Simulation summary

PbMgCl6 (space group P-31c)
functional: HSE
computed direct gap E_g^dir: 2.92 eV
computed E_g (with SOC): 2.92 eV

Mg4B6O12(O2) (space group Fmm2)
functional: r²SCAN
computed direct gap E_g^dir: 4.90 eV

LiAcMo6Se6S2 (space group P1)
functional: HSE
computed direct gap E_g^dir: 1.74 eV

LiMgCd2ZnInS6 (space group P2/m)
functional: HSE
computed direct gap E_g^dir: 2.65 eV
computed E_g (with SOC): 2.63 eV

MgZnO2 (space group Pmc21)
functional: HSE
computed direct gap E_g^dir: 3.84 eV
mass density: 4.26 g/cc
E_hull (compound itself excluded from the hull): 40 meV/atom
measured: MgZnO2 (alloy, P63mc): band gap 4.5 eV (film)

Ge2TeI2 (space group R-3m)
functional: HSE06+D3
computed direct gap E_g^dir: 1.52 eV
computed E_g (with SOC): 1.29 eV
mass density: 5.76 g/cc
E_hull (compound itself excluded from the hull): 27 meV/atom

Ba3IrO6 (space group R-3c)
functional: HSE
computed direct gap E_g^dir: 2.30 eV

Bi4NbO7Cl3 (space group Cm)
functional: HSE
computed direct gap E_g^dir: 3.44 eV
computed E_g (with SOC): 1.89 eV

CuVMo3S8 (space group Pnma)
functional: HSE
computed direct gap E_g^dir: 1.35 eV

BPH (space group Cm)
functional: HSE
computed direct gap E_g^dir: 2.94 eV

ordered K0.5Li0.5Ge2SiP3 (space group Pm)
functional: HSE
computed direct gap E_g^dir: 2.03 eV
computed E_g (with SOC): 2.03 eV

Bi2Ti3O9 (space group Ima2)
functional: HSE
computed direct gap E_g^dir: 3.77 eV
computed E_g (with SOC): 3.57 eV

PoO2 (space group Pbca)
functional: HSE
computed direct gap E_g^dir: 3.51 eV

ordered Sc0.5Al0.5N (space group R-3m)
functional: HSE
computed direct gap E_g^dir: 3.90 eV
mass density: 4.25 g/cc
E_hull (compound itself excluded from the hull): 169 meV/atom

SrIr2O6 (space group P-31m)
functional: HSE
computed direct gap E_g^dir: 1.56 eV
mass density: 7.47 g/cc
E_hull (compound itself excluded from the hull): 0 meV/atom

GeSi2 (space group P-6m2)
functional: HSE
computed direct gap E_g^dir: 1.02 eV
computed E_g (with SOC): 0.50 eV

monoclinic ferric arsenate
functional: HSE
computed direct gap E_g^dir: 4.17 eV

Cs3BSe3 (space group R-3c)
functional: HSE
computed direct gap E_g^dir: 2.92 eV
computed E_g (with SOC): 2.89 eV

MoSi2O7 (space group Cm)
functional: r2SCAN+U
computed direct gap E_g^dir: 4.06 eV
computed E_g (with SOC): 4.05 eV

CaAg2Te2 (space group P-3m1)
functional: HSEsol
computed direct gap E_g^dir: 1.78 eV
computed E_g (with SOC): 1.51 eV
mass density: 6.38 g/cc
E_hull (compound itself excluded from the hull): -6 meV/atom

Bi2CuO4 (space group P-1)
functional: r2SCAN+U+rVV10
computed direct gap E_g^dir: 2.02 eV

In2Ga3AlAs6 (space group P1)
functional: HSE
computed direct gap E_g^dir: 1.26 eV
computed E_g (with SOC): 1.15 eV

O3-sodium cobalt oxide
functional: HSE
computed direct gap E_g^dir: 4.25 eV
mass density: 5.11 g/cc
E_hull (compound itself excluded from the hull): -70 meV/atom

K2NaSbO4 (space group P2/c)
functional: HSE
computed direct gap E_g^dir: 4.08 eV

palladium(II) selenide (PdSe) (space group P42/mbc)
functional: HSE
computed direct gap E_g^dir: 0.99 eV

Li2LuYTe4 (space group P2/m)
functional: HSE
computed direct gap E_g^dir: 1.08 eV
computed E_g (with SOC): 0.76 eV

B3ON2F (space group Pnma)
functional: HSE
computed direct gap E_g^dir: 6.68 eV

Ca2Mo3O8 (space group R3m)
functional: HSE
computed direct gap E_g^dir: 2.25 eV
mass density: 5.16 g/cc
E_hull (compound itself excluded from the hull): -5 meV/atom

CuZn2GaTe4 (space group I-42m)
functional: HSE
computed direct gap E_g^dir: 1.70 eV

Ba3W2O9 (space group R-3c)
functional: HSE
computed direct gap E_g^dir: 5.08 eV
computed E_g (with SOC): 4.98 eV

hexagonal GaTe (space group P63/mmc)
functional: HSE
computed direct gap E_g^dir: 1.48 eV
measured: GaTe (P63/mmc): smallest direct gap 1.45 eV (film, optical transmission)

NaCaSbO4 (space group Pnma)
functional: HSE
computed direct gap E_g^dir: 4.05 eV
computed E_g (with SOC): 4.05 eV